Within DFT-HSE06, Al$_2$O$_6$W (space group #162) (at a pressure of 2.5 GPa) is found to have a calculated bandgap energy of 3.83 eV.
Ag$_8$CoCu (space group #65) was studied in r²SCAN+rVV10 (remark: not the ground state), where its density of states N(E) averaged over approximately E$_F$ ± 0.2 eV equals 0.266 states/eV per atom, its spin polarisation in the vicinity of the Fermi level equals -3.75 % and its maximum local spin moment equals 2.004 μB.
In experiments on AuZn3 (primitive cubic, Pm-3n), the band gap is 0 eV (a metal, no gap). AuZn$_3$ (space group #221) was studied in DFT-r2SCAN, where its calculated bandgap energy equals 0.00 eV.
As measured, LiGaSe2 (Pna21) has a volume of 22.98 Å³/atom (diffraction). Within DFT-HSE06, LiGaSe2 (space group I-42d) is found to have a volume of 23.4 Å³/atom.
Mo$_2$S$_2$Se$_4$W (space group #8) was studied in rVV10, where its lowest zone-centre optic mode frequency (negative when imaginary) equals 89.41 cm-1.
AsClO (space group #129) was studied in rev-vdW-DF2, where its calculated E$_g$ (direct) equals 2.077 eV.
Within MACE-MPA-0 (machine-learned potential), TaNi4 (space group I4/m) (remark: without LO-TO splitting) is found to have a highest-frequency Γ mode without LO–TO splitting of 209 cm-1.
Within rev-vdW-DF2, MnRu$_2$Sn (space group #166) is found to have a net magnetic moment μ of 0.00 Bohr magnetons per atom.
Zr2AgAl (space group P4/mmm) (+1.5% uniaxial strain along [110]) was studied in DFT-r2SCAN (remark: without LO-TO splitting), where its highest-frequency Γ mode without LO–TO splitting equals 301 cm-1.
Within SOGGA11, P$_4$Pb$_4$Ru (space group #1) is found to have a density of states N(E) averaged over approximately E$_F$ ± 0.2 eV of 0.243 states/eV per atom.
Within DFT-PBEsol, C$_2$Lu$_3$ (space group #164) is found to have a bulk modulus B of 62 GPa.
AlCuHg$_2$Se$_4$ (space group #121) was studied in PET-OMat-S (machine-learned potential), where its E$_f$ equals -0.40 eV/atom.
In the lab, HfN (Fm-3m) shows a volume of 11.53 Å³/atom (diffraction). δ-HfN was studied in DFT-PBEsol, where its volume equals 11.4 Å³/atom.
In$_2$RhSc$_3$ (space group #123) was studied in MACE-MPA-0 (machine-learned potential), where its bulk modulus B equals 72 GPa.
Within DFT-HSE06, LiScTe$_2$ (space group #164) is found to have a Debye temperature derived from elastic moduli of 253.8 K.
CrFe$_4$ (space group #139) was studied in DFT-r2SCAN (remark: doubtful), where its volume equals 11.9 Å³/atom.